First-principles data

Crystal  Space group  Case  Theory  Remark  Result  lab value
ordered AgGaSe0.5Te1.5  C2  substitutional Sb impurity at the Te site (site 2 of 2), on 1 of 12 sublattice sites  r²SCAN  -  total magnetic moment per cell 0.980 Bohr magnetons; largest atomic spin magnetic moment 0.230 Bohr magnetons  -
BeCdZnTe3  P3m1  -  r²SCAN  -  formation enthalpy -0.47 eV per atom  -
NiBi4  P4/nbm  (100) surface, 9.7 Å film  SG4  -  calculated electronic band gap 0.00 eV  -
CaV4O10  Pm  substitutional Cr impurity at the vanadium site (site 2 of 4), on 1 of 8 sublattice sites  HISS  -  total magnetic moment per cell 1 Bohr magnetons; largest atomic spin magnetic moment 0.968 Bohr magnetons  -
Fe5Co3Pt8  Pm  neutral vacancy on the Pt sublattice (site 6 of 8), relative to the pure elements, supercell of 32 atoms  LDA  doubtful: it includes the strain energy of another functional's geometry  ΔEf 2.95 eV  -
stishovite (silicon dioxide)  -  -  r²SCAN  -  volume 7.8 Å^3/atom  volume 7.75 Å³/atom (diffraction)
Sr2Mn3As2O2(100)  I4/mmm  t_film = 3.9 Å  PBEsol  -  calculated electronic band gap 0.00 eV  -
CoNiCu2(11-20)  P3m1  t_film = 6.2 Å  HSE06  -  net spin moment 0.73 μB/atom  -
Ti2WAl  P4/mmm  neutral Al antisite on the W site, relative to the pure elements, supercell of 32 atoms  MS-PBEl  doubtful: it includes the strain energy of another functional's geometry  ΔEf -0.59 eV  -
In5AlP6  Pmm2  substitutional Mg impurity at the In site (site 2 of 3), on 1 of 10 sublattice sites  SevenNet-0 (machine-learned potential)  -  ΔE_sub -0.48 eV  -
SrMg2P2(11-20)  P-3m1  t_film = 12.8 Å  r²SCAN  -  surface energy per unit area 0.97 J/m²  -
Cu3Si2  R-3m  (10-11) surface, 6.9 Å film  PBEsol  -  surface energy per unit area 1.37 J/m²  -
Nb5B2P  Fmmm  substitutional Bi impurity at the P site, on 1 of 4 sublattice sites  r2SCAN+D3(BJ)-ATM+SOC  doubtful: it includes the strain energy of another functional's geometry  ΔE_sub 4.54 eV  -
cubic perovskite BZO  -  substitutional Cr impurity at the Zr site, 25% Cr-doped  r²SCAN  -  total magnetic moment per cell 2 Bohr magnetons; largest atomic spin magnetic moment 1.944 Bohr magnetons  -
MgZr3Ti2(110)  P4/mmm  t_film = 6.4 Å  LDA  doubtful: it includes the strain energy of another functional's geometry  surface energy per unit area 1.81 J/m²  -
Ru3Rh2Co7  P3m1  -  MACE-MPA-0 (machine-learned potential)  -  VRH shear modulus G 115.8 GPa; modulus of elasticity (Hill average) 296.5 GPa; C11 408.7 GPa; C12 155.7 GPa; C13 121.3 GPa; C33 408.3 GPa  -
Zr2Sn3S5Se5  P1  substitutional Cl impurity at the S site (site 1 of 5), on 1 of 10 sublattice sites  r2SCAN+rVV10  -  ΔE_sub -1.01 eV  -
TiV2WN2(010)  Imm2  t_film = 6.3 Å  r²SCAN  -  surface energy per unit area 2.14 J/m²  -
Sc4AuZn3  P4/mmm  substitutional Mg impurity at the Zn site (site 3 of 3), on 1 of 12 sublattice sites  HSE06  -  DOS within ~0.4 eV of EF 0.458 states/eV per atom  -
B5As3Sb2  C2  Se substituting for Sb, 1 in 6  r²SCAN  -  lattice constant a 11.02 angstrom; b-axis length 4.951 angstrom; cell parameter along the c axis 7.802 angstrom; mean dopant–neighbour distance over the 4 closest atoms 2.183 angstrom; relative change in volume per atom -1.384 %  -
Mg4Rh2PtAu(10-10)  R-3m  t_film = 6.4 Å  PBEsol  -  DOS within ~0.2 eV of EF 0.418 states/eV per atom  -
Pb3CdSeTe3  Pmmm  neutral Pb antisite on the Te site (site 1 of 2), relative to the pure elements, supercell of 32 atoms  r²SCAN  doubtful  ΔEf 1.98 eV  -
Co2CuAl2  I4/mmm  -  r²SCAN  -  net spin moment 0.54 μB/atom  -
Mg2PtAg2Pd  Pm  -  PBEsol  -  calculated electronic band gap 0.00 eV  -